First-principles data

With DFT-PBE, we obtain for a (110)-oriented bcc Mo surface (film 20.1 angstroms in thickness) an average distance from each atom to its closest neighbor of 2.698 Å, a distance between the top and bottom atomic planes of the slab of 17.71 Å and a smallest interatomic separation of 2.653 Å.
Calculations on a (001)-oriented AlO<sub>4</sub>Ta surface in P2/c (film 7.3 angstroms in thickness) with DFT-PBEsol yield a CBM depth below vacuum of 3.70 eV.
With DFT-PBE, we obtain for a (001)-oriented rock-salt CZr surface in Fm-3m (film 18.7 angstroms in thickness) an E<sub>vac</sub> − E<sub>F</sub> of 4.05 eV. As measured, CZr (Fm-3m) has a work function of 3.8 eV.
Calculations on a (11-20)-oriented ilmenite-type O<sub>3</sub>TiZn surface (film 7.6 angstroms in thickness) with DFT-PBE yield a VBM depth below vacuum of 6.95 eV.
Calculations on a (0001)-oriented hcp Ni surface (film 4.0 angstroms in thickness) with vdW-DF-C09 (remark: doubtful: it includes the strain energy of another functional's geometry) yield a surface energy σ of 2.77 J m-2. When Ni (Fm-3m) is measured, the mean surface energy is 2.28 J/m².
Calculations on the (11-20) surface of MgZn4S4Se in R3m (7.7 Å film) with PET-MAD-S 1.6 (machine-learned potential) yield a surface energy σ of 0.52 J m-2.
Calculations on a (11-20)-oriented AlN<sub>2</sub>W surface in P3m1 (film 4.5 angstroms in thickness) with DFT (r2SCAN) (remark: doubtful: it includes the strain energy of another functional's geometry) yield a surface energy σ of 1.68 J m-2.
With PBE+D3, we obtain for the (0001) surface of 4H-Cu in P63/mmc (14.7 Å film) a density of states within about 0.2 eV of the Fermi energy of 0.342 states/eV per atom.
Calculations on Ge substituting for Si (14-fold site) in TiTaSi4 in F222 (1 in 24) with optB86b-vdW yield a density of states within about 0.4 eV of the Fermi energy of 0.284 states/eV per atom.
Calculations on a (111)-oriented alpha-Sn surface in Fd-3m (H-passivated thin film, t = 3.8 Å) with DFT-PBE yield a CBM depth below vacuum of 3.98 eV.
Calculations on a (100)-oriented HfO<sub>2</sub> surface in Pca2<sub>1</sub> (film 5.2 angstroms in thickness) with DFT-PBE yield a CBM depth below vacuum of 3.08 eV. Measurements on HfO2 (phase not stated) find an electron affinity of 2.5 eV.
Calculations on In<sub>2</sub>N<sub>3</sub>Sc in Immm with PET-OMat-S (machine-learned potential) yield a polycrystalline transverse sound velocity of 3.690 km s⁻¹ and a Debye temperature from elastic constants of 525.5 K.
With SevenNet-0 (machine-learned potential), we obtain for NiPt<sub>4</sub>Si<sub>5</sub> in P3m1 an E<sub>form</sub> of -0.53 eV atom⁻¹.
With optB88-vdW, we obtain for the (100) surface of LaRhSi3 in I4mm (8.5 Å film) an E<sub>vac</sub> − E<sub>F</sub> of 4.17 eV.
Calculations on a neutral Ti vacancy in TiAl2 in Cmmm (36-atom cell, Ti-rich) with PET-OMat-S (machine-learned potential) yield a formation energy E<sub>f</sub> of 2.01 eV.
With MACE-MPA-0 (machine-learned potential), we obtain for As substituting for Sn (As<sub>Sn</sub>) in C<sub>2</sub>GeSi<sub>2</sub>Sn in I-4m2 (substitution level 1/5) (remark: doubtful: it relaxed to a cell whose proportions differ from the given one's by over 8%) an energy of substitution of 1.11 eV.
With DFT-PBE, we obtain for PtNi3Si4 in Pm (under -1.2% of biaxial strain in the (010) plane (on the ordered crystal's own axes)) a cell parameter a of 5.225 Å, a cell length b of 3.474 Å and a c-axis lattice parameter of 5.696 Å.
Calculations on NiAs-type CrTe with DFT (r2SCAN) yield a density of states within about 0.4 eV of the Fermi energy of 0.431 states/eV per atom, a spin polarization near the Fermi level of 63.34 % and a largest local spin magnetic moment μ<sub>spin</sub> of 3.862 μB. As measured, CrTe (P63/mmc) has an ordered moment of 2.45 μB (NiAs type, for Cr).
Calculations on the (110) surface of rock-salt InP in Fm-3m (7.7 Å film) with rSCAN yield an E<sub>vac</sub> − E<sub>F</sub> of 4.95 eV. Measurements on InP (F-43m) find a work function of 4.65 eV ((110) face).
Calculations on Sc substituting for Ti (Sc<sub>Ti</sub>) in ordered Hf<sub>0.5</sub>Ti<sub>0.5</sub>O<sub>2</sub> in Pmc2<sub>1</sub> (substitution level 1/4) with DFT-PBEsol yield a cell parameter a of 3.913 Å, a cell length b of 9.207 Å, a c-axis lattice parameter of 6.318 Å, an average of the 5 shortest interatomic distances from the doping site of 2.036 Å and a ΔV<sub>atom</sub>/V<sub>atom</sub> of 3.730 %.
Calculations on a neutral missing Ga atom (v<sub>Ga</sub>) (site 2 of 3) in ordered In<sub>0.25</sub>Ga<sub>0.75</sub>S in P3m1 (cell size N<sub>atoms</sub> = 32) with PBE+D4 (remark: doubtful: the moment doesn't fit the electron count, so bands are partly filled on this k-mesh) yield a net spin magnetic moment per cell of 0.558 μB and a largest local spin magnetic moment μ<sub>spin</sub> of 0.096 μB.
Calculations on a (001)-oriented NaCl-type CHf surface (film 7.0 angstroms in thickness) with PET-OMAD-S (machine-learned potential) yield a surface energy σ of 1.92 J m-2. In experiments on CHf (phase not stated), the mean surface energy is 2.13 J/m² (1723 K, multiphase equilibrium).
With RPBE, we obtain for a (110)-oriented BC8 Si surface (H-passivated thin film, t = 9.4 Å) a CBM depth below vacuum of 3.92 eV.
With DFT-PBEsol, we obtain for Sb substituting for Ge (Sb<sub>Ge</sub>) (4-fold site) in Ge<sub>2</sub>N<sub>4</sub>Si in R3m (substitution level 1/8) a cell parameter a of 5.780 Å and a c-axis lattice parameter of 14.12 Å.
Calculations on SiAsPO7 in P21 with DFT-PBE yield an electron effective mass of 0.58 m₀.
With DFT (r2SCAN), we obtain for Cu<sub>2</sub>Sb<sub>2</sub>Sr in P4/nmm a density of states within about 0.4 eV of the Fermi energy of 0.265 states/eV per atom.
With HSE06@PBE, we obtain for neutral interstitial Se (Se<sub>i</sub>) in Cd<sub>4</sub>S<sub>3</sub>Se<sub>3</sub>Zn<sub>2</sub> in P3m1 (cell size N<sub>atoms</sub> = 36) a theoretical max. energy gap near E<sub>F</sub> of 1.114 eV and a theoretical occupied-unoccupied gap of 1.114 eV.
Calculations on Al<sub>9</sub>Ta<sub>2</sub>W in Fmmm with DFT-PBEsol yield a V/N of 15.3 Å3/atom.
With WC, we obtain for a (001)-oriented Fe<sub>2</sub>NiPt<sub>3</sub> surface in P2/m (film 6.6 angstroms in thickness) (remark: doubtful: it includes the strain energy of another functional's geometry) a surface energy σ of 2.12 J m-2.
With EAM (force field), we obtain for L12 Cu<sub>3</sub>Fe in Pm-3m (remark: not the ground state) a shear modulus (VRH average) of 40.47 GPa, a modulus of elasticity (Hill average) of 110.0 GPa, a maximum zone-centre phonon frequency ω<sub>max</sub> of the modelled cell of 273.2 cm^-1, a ΔE<sub>mix</sub> vs. Fm-3m Cu and Fm-3m Fe of 7.073 meV/atom and a Poisson's ratio (Hill) of 0.359.
Calculations on Ga substituting for Si (Ga<sub>Si</sub>) (site 2 of 3) in ordered Sn<sub>0.2</sub>Si<sub>0.3</sub>Ge<sub>0.5</sub> in Cm (substitution level 1/9) with MACE-MPA-0 (machine-learned potential) yield an energy of substitution of -0.14 eV.
Calculations on a (11-20)-oriented GeSSnTe surface in R3m (film 6.2 angstroms in thickness) with hybrid DFT (HSE06) yield a theoretical bandgap energy of 0.67 eV.